Computed values

Ni<sub>4</sub>Pt<sub>7</sub> [P-1] was studied in r2SCAN (remark: doubtful), where its shear modulus (Hill average) equals 84.96 GPa, its Young's modulus (Hill average) equals 226.7 GPa, its Poisson's ratio (Hill average) equals 0.334, its longitudinal speed of sound in a polycrystal equals 4.432 km/s, its transverse speed of sound in a polycrystal equals 2.212 km/s and its elastic Debye temperature equals 307.2 K.

Fe<sub>4</sub>As<sub>4</sub>Te<sub>3</sub>Se [P1] was studied in PET-OMat-S (machine-learned potential), where its shear modulus (Hill average) equals 79.79 GPa, its Young's modulus (Hill average) equals 197.6 GPa, its highest zone-centre vibration of the computed cell equals 331.5 cm⁻¹, its energy of mixing from FeAsTe and FeAsSe in the P21/c structure equals 13.09 meV/atom, its Poisson's ratio (Hill average) equals 0.238 and its longitudinal speed of sound in a polycrystal equals 5.483 km/s.

InSiO3 [P-31m] was studied in SevenNet-l3i5 (machine-learned potential), where its shear modulus (Hill average) equals 42.18 GPa, its Young's modulus (Hill average) equals 113.8 GPa, its elastic constant C11 equals 252.2 GPa, its elastic constant C12 equals 96.71 GPa, its elastic constant C13 equals 62.10 GPa and its elastic constant C33 equals 201.8 GPa.

Within MACE-MPA-0 (machine-learned potential), Bi2InS4I [C2/m] is found to have a shear modulus (Hill average) of 15.94 GPa, a Young's modulus (Hill average) of 39.97 GPa, a Poisson's ratio (Hill average) of 0.254, a longitudinal speed of sound in a polycrystal of 2.885 km/s, a transverse speed of sound in a polycrystal of 1.658 km/s and an elastic Debye temperature of 180.1 K.

PdRh<sub>4</sub>V<sub>5</sub> [P4/mmm] was studied in HSE06, where its shear modulus (Hill average) equals 95.68 GPa, its Young's modulus (Hill average) equals 255.2 GPa, its elastic constant C11 equals 446.2 GPa, its elastic constant C12 equals 146.0 GPa, its elastic constant C13 equals 175.5 GPa and its elastic constant C33 equals 410.2 GPa.

Within PBEsol, HgZnGe<sub>2</sub>P<sub>3</sub>As [P1] is found to have a shear modulus (Hill average) of 41.10 GPa, a Young's modulus (Hill average) of 104.4 GPa, a highest zone-centre vibration of the computed cell of 379.5 cm⁻¹, an energy of mixing from Hg2Ge2P3As and Zn2Ge2P3As in the C2 structure of 6.700 meV/atom, a Poisson's ratio (Hill average) of 0.270 and a longitudinal speed of sound in a polycrystal of 4.849 km/s.

Within PET-MAD-S 1.6 (machine-learned potential), LaInPo2 [Amm2] is found to have a shear modulus (Hill average) of 24.20 GPa, a Young's modulus (Hill average) of 61.42 GPa, a Poisson's ratio (Hill average) of 0.269, a longitudinal speed of sound in a polycrystal of 3.029 km/s, a transverse speed of sound in a polycrystal of 1.703 km/s and an elastic Debye temperature of 175.2 K.

Within MACE-MPA-0+D3(BJ) (machine-learned potential), Ir<sub>2</sub>Sb<sub>2</sub>TeS [P2<sub>1</sub>] is found to have a shear modulus (Hill average) of 79.21 GPa, a Young's modulus (Hill average) of 202.6 GPa, a highest zone-centre vibration of the computed cell of 303.9 cm⁻¹, an energy of mixing from IrSbTe and IrSbS in the P213 structure of 54.12 meV/atom, a Poisson's ratio (Hill average) of 0.279 and a longitudinal speed of sound in a polycrystal of 4.899 km/s.

Within MACE-MPA-0 (machine-learned potential), Cu<sub>4</sub>Co<sub>3</sub> [R-3m] is found to have a shear modulus (Hill average) of 71.86 GPa, a Young's modulus (Hill average) of 187.8 GPa, an elastic constant C11 of 302.8 GPa, an elastic constant C12 of 133.7 GPa, an elastic constant C13 of 78.99 GPa and an elastic constant C33 of 279.9 GPa.

Within EAM (force field), Au<sub>8</sub>Ti [I4/mmm] is found to have a shear modulus (Hill average) of 26.22 GPa, a Young's modulus (Hill average) of 74.50 GPa, an elastic constant C11 of 202.2 GPa, an elastic constant C12 of 119.5 GPa, an elastic constant C13 of 147.2 GPa and an elastic constant C33 of 173.5 GPa.

Within PBE0, Ca2Al2SiGeO8F2 [C2] is found to have a shear modulus (Hill average) of 74.96 GPa, a Young's modulus (Hill average) of 188.4 GPa, a highest zone-centre vibration of the computed cell of 940.1 cm⁻¹, an energy of mixing from CaAlSiO4F and CaAlGeO4F in the C2/c structure of 3.679 meV/atom, a Poisson's ratio (Hill average) of 0.257 and a longitudinal speed of sound in a polycrystal of 7.828 km/s.

Within PET-OMat-S (machine-learned potential), LaScCu3Ni [P3m1] is found to have a shear modulus (Hill average) of 16.60 GPa, a Young's modulus (Hill average) of 46.61 GPa, a highest zone-centre vibration of the computed cell of 210.6 cm⁻¹, an energy of mixing from LaScCu4 and LaScNi4 in the P6/mmm structure of -7.275 meV/atom, a Poisson's ratio (Hill average) of 0.404 and a longitudinal speed of sound in a polycrystal of 3.916 km/s.

Cu<sub>3</sub>CaGe<sub>4</sub>O<sub>12</sub> [Im-3] was studied in B3LYP, where its shear modulus (Hill average) equals 132.3 GPa, its Young's modulus (Hill average) equals 329.9 GPa, its elastic constant C11 equals 397.6 GPa, its elastic constant C12 equals 127.2 GPa, its elastic constant C44 equals 130.4 GPa and its largest spin moment on one atom equals 0.723 μB. As measured, it has an ordered moment of 1.1 μB (polycrystal, for Cu, 5 K, SQUID saturation magnetization per Cu).

BiAuRb<sub>2</sub>Cs<sub>3</sub>Sb [R3m] was studied in HSE06, where its shear modulus (Hill average) equals 6.19 GPa, its Young's modulus (Hill average) equals 16.11 GPa, its energy of mixing from Cs3Rb2AuBi2 and Cs3Rb2AuSb2 in the R-3m structure equals 0.505 meV/atom, its Poisson's ratio (Hill average) equals 0.302, its longitudinal speed of sound in a polycrystal equals 2.077 km/s and its transverse speed of sound in a polycrystal equals 1.107 km/s.

Cd2ZnS2Te [Imm2] was studied in Stillinger-Weber (force field), where its shear modulus (Hill average) equals 32.85 GPa, its Young's modulus (Hill average) equals 84.27 GPa, its Poisson's ratio (Hill average) equals 0.282, its longitudinal speed of sound in a polycrystal equals 4.587 km/s, its transverse speed of sound in a polycrystal equals 2.526 km/s and its elastic Debye temperature equals 283.3 K.

ZnRhSb [F-43m] was studied in PET-OMat-S (machine-learned potential), where its shear modulus (Hill average) equals 14.40 GPa, its Young's modulus (Hill average) equals 41.38 GPa, its elastic constant C11 equals 120.8 GPa, its elastic constant C12 equals 104.4 GPa, its elastic constant C44 equals 20.97 GPa and its Poisson's ratio (Hill average) equals 0.437.